DFT results

Q: What does r2SCAN meta-GGA give for γ-Y2Si2O7 in P21/c (remark: without LO-TO splitting)?
A: The highest Γ-point phonon frequency is 1126 1/cm.

Task: estimate the r2SCANh result for LaTa7O19 in P-6c2 (remark: without LO-TO splitting).
Answer: highest Γ-point phonon frequency 1008 1/cm

Q: What does HSE06+D3 give for CuPt-ordered GaAlAs2 in R3m (remark: without LO-TO splitting)?
A: The highest Γ-point phonon frequency is 383 1/cm.

Task: estimate the HSE06 hybrid DFT result for BiScO4 in P2/c (remark: without LO-TO splitting).
Answer: highest Γ-point phonon frequency 699 1/cm

Q: What does r2SCAN meta-GGA give for Li3BiS3 in P-31m (remark: without LO-TO splitting)?
A: The highest Γ-point phonon frequency is 414 1/cm.

In the lab, ZrSiO4 (I41/amd) shows a highest zone-centre phonon of 1008 cm⁻¹ (zircon, tetragonal, Raman spectroscopy).
Task: estimate the r2SCAN meta-GGA result for zircon (ZrSiO4) (remark: without LO-TO splitting).
Answer: highest Γ-point phonon frequency 1011 1/cm

Task: estimate the HSEsol result for chalcopyrite AgAlTe2 (remark: without LO-TO splitting).
Answer: highest Γ-point phonon frequency 324 1/cm

Task: estimate the r2SCANh result for CdBeS2 in Pna2_1 (remark: without LO-TO splitting).
Answer: highest Γ-point phonon frequency 561 1/cm

Q: What does r2SCANh give for AgZn2GaSe4 in I-42m (remark: without LO-TO splitting)?
A: The highest Γ-point phonon frequency is 254 1/cm.

Task: estimate the HSEsol result for Zn2GeS4 in I-42m (remark: without LO-TO splitting).
Answer: highest Γ-point phonon frequency 410 1/cm

Q: What does r2SCAN meta-GGA give for Co2Ge3O8 in Pmn2_1 (remark: without LO-TO splitting)?
A: The highest Γ-point phonon frequency is 738 1/cm.

Q: What does r2SCAN0 give for Al2Ge2O7 in C2/c (remark: without LO-TO splitting)?
A: The highest Γ-point phonon frequency is 1020 1/cm.

Task: estimate the HSE06 hybrid DFT result for Rb2SbF5 in Cmcm (remark: without LO-TO splitting).
Answer: highest Γ-point phonon frequency 546 1/cm

Experimentally, Si3N4 (P63/m) has a highest zone-centre phonon of 1047 cm⁻¹ (Raman).
Q: What does HSE06 hybrid DFT give for β-Si3N4 in P6_3/m (remark: without LO-TO splitting)?
A: The highest Γ-point phonon frequency is 1077 1/cm.

Task: estimate the r2SCAN0 result for BaY2F8 in C2/m (remark: without LO-TO splitting).
Answer: highest Γ-point phonon frequency 460 1/cm

Task: estimate the r2SCAN meta-GGA result for CuV2O6 in P-1 (remark: without LO-TO splitting).
Answer: highest Γ-point phonon frequency 959 1/cm